Crystal & Space group & Case & measured & Functional & Remark & Result \\
\hline
PdCuSnBi & P3m1 & lattice parameters set to AuCuSnBi values & - & rev-vdW-DF2 & - & density of states within about 0.2 eV of the Fermi level 0.456 states/eV per atom \\
cubic lead zirconate & - & - & - & BLYP & - & mean electron mass 0.28 electron masses \\
ordered NbAs$_{0.5}$P$_{0.5}$ & Cc & biaxially strained by +0.8% in the (001) plane & - & PBEsol & - & volume 16.4 Å³ per atom \\
wurtzite zinc selenide & - & biaxially strained by +0.75% in the (0001) plane & unstrained ZnSe (F-43m): electron mass 0.141 m_e (cyclotron mass at 117 meV photon energy, cyclotron resonance) & LDA & - & mean electron mass 0.08 electron masses \\
Ni$_{3}$Cu$_{3}$Sn$_{2}$ & Pmm2 & - & - & PBE & - & energy of formation -0.08 eV per atom \\
ordered Ga$_{0.5}$Al$_{0.5}$N & P3m1 & +2% axial strain in the [0001] direction & Ga0.5Al0.5N (alloy, P63mc): electronic permittivity 4.4 (film, in the basal plane, infrared ellipsometry) & PBEsol & - & lowest optical phonon at the zone centre (negative if imaginary) 114.8 cm⁻¹; mean electronic relative permittivity 5.193; long-wavelength refractive index (mean over directions) 2.279; birefringence (extraordinary less ordinary index) 0.057 \\
TiNb$_{2}$N$_{3}$ & P$\bar{3}$m1 & - & - & LAK & - & density of states within about 0.2 eV of the Fermi level 0.435 states/eV per atom \\
ordered AlP$_{0.5}$As$_{0.5}$ & Cm & - & - & PBE+D3(BJ) & - & volume 21.5 Å³ per atom \\
HfCrSb$_{2}$ & P$\bar{3}$m1 & biaxially strained by +2% in the (0001) plane & - & PET-OMat-S (machine-learned potential) & - & energy relative to the unstrained cell 4.742 meV/atom; mean in-plane stress, positive in tension 1.792 GPa \\
Li2ScTaRh4 & R-3m & - & - & MACE-MPA-0 (machine-learned potential) & - & volume 14.6 Å³ per atom \\
NaPtFeO$_{3}$ & Fddd & - & - & PBE+U & - & largest spin moment on one atom 4.220 μB \\
AgAuSn & I4/mmm & - & - & PBEsol & - & density of states within about 0.2 eV of the Fermi level 0.349 states/eV per atom \\
magnesium titanate & P4mm & - & MgTiO3 (geikielite, R-3): band gap 3.7 eV & PBEsol+U & - & calculated band gap 3.21 eV \\
Fe$_{3}$Sn & Fm$\bar{3}$m & - & - & PBE & doubtful & density 8.727 g/cm³ \\
MnPd & P4/mmm & - & MnPd (CuAuI type, P4/mmm): ordered moment 4.4 μB (for Mn, 298 K, neutron diffraction) & PBE & - & density of states within about 0.4 eV of the Fermi level 0.487 states/eV per atom; largest spin moment on one atom 3.615 μB \\
ScAlNb$_{2}$O$_{8}$ & C222 & biaxially strained by +3.6% in the (010) plane & - & HSE06 & - & calculated smallest direct gap 3.160 eV \\
A15 Nb$_{3}$Pt & - & ε = +2% along [110], all other strain components zero & - & PBE & - & density of states within about 0.2 eV of the Fermi level 1.238 states/eV per atom \\
NaAsSSe & R3m & - & - & PBE & - & density 3.930 g/cm³; mean distance to the nearest neighbour 2.714 Å; lattice constant a 3.856 Å; lattice constant c 20.57 Å; mean distance from the As site to its 6 nearest neighbours 2.673 Å \\
B$_{3}$N$_{2}$Sb & C2/m & - & - & rev-vdW-DF2 & - & energy of formation -0.33 eV per atom \\
WSSe & Pm & - & WSSe (P3m1): optical gap 1.84 eV (film, 1 layer, photoluminescence band centre) & GW (G0W0@PBE) & - & calculated band gap 1.20 eV \\
GaB$_{3}$SbAs$_{3}$ & Ima2 & - & - & PBE+D3(BJ) & doubtful: it includes the strain energy of another functional's geometry & energy relative to the R3m order 11.03 meV/atom \\
MnP-type nickel monosilicide & Pnma & +1% axial strain in the [010] direction & unstrained NiSi (Pnma): volume 12.09 Å³/atom (diffraction) & PBE & - & volume 12.2 Å³ per atom \\
RbNiPbO$_{4}$ & Pnma & - & - & r2SCAN & - & net moment 0.00 μB per atom \\
ordered W$_{0.25}$Mo$_{0.75}$Te$_{2}$ & Pmm2 & - & - & rev-vdW-DF2 & - & lattice constant a 3.535 Å; lattice constant b 14.07 Å; lattice constant c 6.124 Å; density 8.136 g/cm³; mean distance to the nearest neighbour 2.732 Å \\
niobium monosulfide & P$\bar{6}$m2 & - & volume 15.55 Å³/atom (diffraction) & PBEsol & - & volume 15.1 Å³ per atom \\
wurtzite copper(I) chloride & P6$_{3}$mc & +0.8% axial strain in the [1$\bar{1}$00] direction & - & PBE & - & lowest optical phonon at the zone centre (negative if imaginary) 35.20 cm⁻¹ \\
ordered PbZr$_{0.5}$Ti$_{0.5}$O$_{3}$ & P4mm & - & - & PBEsol & doubtful: it includes the strain energy of another functional's geometry & energy relative to the Amm2 structure -10.31 meV/atom \\
ordered WSnS$_{2.5}$Se$_{1.5}$ & Cm & - & - & rev-vdW-DF2 & doubtful: the average over energy may be far from the value at the Fermi level itself, and can even change the other way & density of states within about 0.4 eV of the Fermi level 0.367 states/eV per atom \\
BaSrFeH$_{6}$ & F$\bar{4}$3m & - & - & PBEsol & - & volume 12.2 Å³ per atom \\
ordered In$_{0.5}$Al$_{0.5}$N & P3m1 & biaxially strained by +1% in the (0001) plane & - & RPBE+D3 & - & mean electron mass 0.16 electron masses \\
BaMgTe$_{4}$ & P2$_{1}$/c & - & - & PBE & doubtful & mean electron mass 0.39 electron masses \\
Ti$_{3}$MoSi$_{3}$Ge & Pm & -1% axial strain in the [100] direction & - & r2SCAN & - & volume 14.7 Å³ per atom \\